Calculated properties

Formula  Space group  System  Theory  Remark  Result  experiment
monoclinic Ag6Si2O7 (silver pyrosilicate)  C2/m  -  DFT-PBEsol  doubtful: the gap is so narrow that the bands may be crossed or inverted  calculated VBM–CBM gap 0.14 eV  -
cubic SrB6 (strontium hexaboride)  Pm-3m  -  WC  -  mean atomic volume 10.4 A^3/atom  -
tetragonal AgGaHg2Te4  I-42m  -0.75% biaxial strain in the (001) plane  DFT (r2SCAN)  -  unit cell dimension a 6.413 Å; c-axis length 12.79 Å; theoretical density 6.873 g/cm^3; average nearest-neighbor distance ⟨d_NN⟩ 2.711 Å; minimum first-shell distance around Ag 2.787 Å; longest Ag–X distance (X = first-shell neighbor) 2.787 Å  -
trigonal Mo2Se8TaV  P3m1  +1.5% uniaxial strain along [11-20]  SCAN  -  density of states within about 0.4 eV of the Fermi energy 0.195 states/eV per atom; spin polarization P close to the Fermi level -5.68 %; largest atomic spin magnetic moment 1.176 μ_B  -
tetragonal Cu4GaMnSnZn  P4/mmm  -  DFT (r2SCAN)  doubtful: it includes the strain energy of another functional's geometry  formation energy from the elements 0.00 eV/atom  -
La4HF3Cl8  Imm2  at 1 GPa  HSE12  -  calculated direct gap E_g,dir 5.931 eV  -
tetragonal Ag2AlAu  P4/mmm  -  EAM (force field)  doubtful: it relaxed to a cell whose proportions differ from the given one's by over 8%  bulk modulus B 118 GPa  -
NbMo2S3Te2Se  Cm  -  r2SCAN+D3(BJ)  -  average distance from the Mo site to its 6 nearest neighbors 2.511 Å  -
chalcopyrite AgAlSe2  I-42d  -  DFT (LDA)  -  calculated VBM–CBM gap 1.04 eV  band gap 2.55 eV
hexagonal Pt2Zn  P63/mmc  -  DFT-PBEsol  -  mean atomic volume 14.5 A^3/atom  -
Ga3Al3Sb2PAs3  Cm  -  GW (G0W0@r2SCAN)  -  calculated VBM–CBM gap 1.55 eV  -
trigonal CoNi2Si3Ta3  P3m1  -  TPSS  doubtful: it includes the strain energy of another functional's geometry  formation energy from the elements -0.07 eV/atom  -
cubic Ba2IrO6Sr  Fm-3m  -  DFT (LDA)  -  density of states within about 0.2 eV of the Fermi energy 0.541 states/eV per atom; spin polarization P close to the Fermi level 26.76 %; largest atomic spin magnetic moment 1.170 μ_B  -
triclinic NaSbTe2  P1  P1 order with 58% unlike pairs  PET-OMat-S (machine-learned potential)  -  bulk modulus B 17 GPa  -
monoclinic Br7STa3  Cm  +1.5% uniaxial strain along [010]  OFR2  -  optical reflectivity at a wavelength of 589 nm 25.22 %; n at 589 nm 2.961; k at 589 nm 0.385; n at 193 nm 2.602; k at 193 nm 1.429  -
tetragonal Al2CoFe  P4/mmm  P4/mmm order with 67% unlike pairs  MACE-MPA-0 (machine-learned potential)  -  E − E(P4/mmm order, 33% unlike pairs) 5.666 meV/atom  -